DFT results

## AlGa$_2$NSb$_2$ [I-4m2], +1% (110) biaxial strain
PET-MAD-S 1.6 (machine-learned potential) results
volume: 22.3 Å^3/atom

## platinum iridium silicide (PtIrSi) [F-43m]
DFT-PBEsol results
volume: 16.7 Å^3/atom

## cobalt nickel silicide (Co$_2$NiSi$_6$) [I4/mmm], +2% (100) biaxial strain
DFT-PBE results
volume: 13.2 Å^3/atom

## calcium tin oxide (CaSnO$_3$) [R3m]
DFT-PBEsol results
volume: 13.3 Å^3/atom
experiment: CaSnO3 (Pm-3m): volume 10.97 Å³/atom (diffraction)

## lead zirconium titanium oxide (Pb$_2$ZrTiO$_6$) [P4/mmm]
DFT-PBEsol results
volume: 13.1 Å^3/atom

## calcium chromium oxide (CaCr$_4$O$_7$) [C2/c]
PBE+U results
volume: 14.4 Å^3/atom

## CoCu intermetallic [P-6m2], +1.5% (10-10) biaxial strain
DFT-PBEsol results
volume: 11.2 Å^3/atom

## strontium aluminum niobium oxide (Sr$_2$AlNbO$_6$) [P4/mmm]
DFT (LDA) results
volume: 11.7 Å^3/atom

## Ge$_3$Si$_3$N$_8$ [C2]
DFT-PBEsol results
volume: 10.5 Å^3/atom

## As$_2$O$_5$ [Fdd2], +1.2% (100) biaxial strain
MACE-MPA-0 (machine-learned potential) results
volume: 17.1 Å^3/atom
experiment: unstrained As2O5 (P212121): volume 12.07 Å³/atom (diffraction)

## MoP [P-6m2]
DFT-PBE results
volume: 14.6 Å^3/atom
experiment: volume 14.35 Å³/atom (diffraction)

## PtPd3CuAl3 [P4mm], -2.4% biaxial strain in the (100) plane
SevenNet-0 (machine-learned potential) results
volume: 14.3 Å^3/atom

## copper tin antimonide (Cu$_{12}$Sn$_3$Sb) [Pmm2], -1.5% (001) biaxial strain
DFT-r2SCAN results
volume: 14.0 Å^3/atom

## Sn2ZnO3 [C2/m], +1% biaxial strain in the (001) plane
DFT-r2SCAN results
volume: 16.5 Å^3/atom

## Ge$_7$Si [P3m1], +2% (0001) biaxial strain
Tersoff (force field) results
volume: 23.0 Å^3/atom

## Sn$_3$GeO$_8$ [I-42m], P = 15 GPa
DFT-r2SCAN results
volume: 10.1 Å^3/atom

## Si3P4 [P63/m], at 4 GPa
RPBE results
volume: 21.0 Å^3/atom

## A15 V$_3$Ge [Pm-3n]
DFT-PBE results
volume: 13.5 Å^3/atom
experiment: volume 13.61 Å³/atom (diffraction)

## BeSc2P2Se [P-6m2]
DFT-PBE results
volume: 22.4 Å^3/atom

## cesium gold indium iodide (Cs$_2$AuInI$_6$) [P4/mmm]
PET-OMat-S (machine-learned potential) results
volume: 43.2 Å^3/atom

## Ni$_2$Pt$_2$SiGe$_3$ [Pm]
DFT-r2SCAN results
volume: 14.7 Å^3/atom

## CaH$_{12}$O$_6$Br$_2$ [P321]
LAK results
volume: 10.6 Å^3/atom
experiment: volume 11.04 Å³/atom (diffraction)

## silver lithium scandium fluoride (Ag$_2$LiScF$_6$) [Fm-3m], P = 6 GPa
DFT-PBE results
volume: 12.1 Å^3/atom

## GaSb-I
PET-OMAD-S (machine-learned potential) results
volume: 28.5 Å^3/atom

## GeSn2N4 [Pm]
SevenNet-0 (machine-learned potential) results
volume: 15.7 Å^3/atom

## Co3Sn2 [R-3m], +4.5% biaxial strain in the (0001) plane
DFT-PBEsol results
volume: 15.6 Å^3/atom

## ZnHgSSe [R3m], uniaxial strain ∥ [0001]: -3.6%
DFT-PBE results
volume: 24.8 Å^3/atom

## TiPN$_3$ [Amm2]
DFT-PBEsol results
volume: 12.7 Å^3/atom

## copper magnesium cadmium antimonide (Cu$_3$Mg$_2$CdSb$_4$) [P-42m]
DFT-PBEsol results
volume: 23.9 Å^3/atom

## LiInHf2O6 [R3]
DFT-PBEsol results
volume: 12.0 Å^3/atom

## tin tantalum germanide (Sn$_4$TaGe$_3$) [P3m1]
SevenNet-l3i5 (machine-learned potential) results
volume: 29.6 Å^3/atom

## In3BN4 [P3m1]
DFT-PBE results
volume: 13.6 Å^3/atom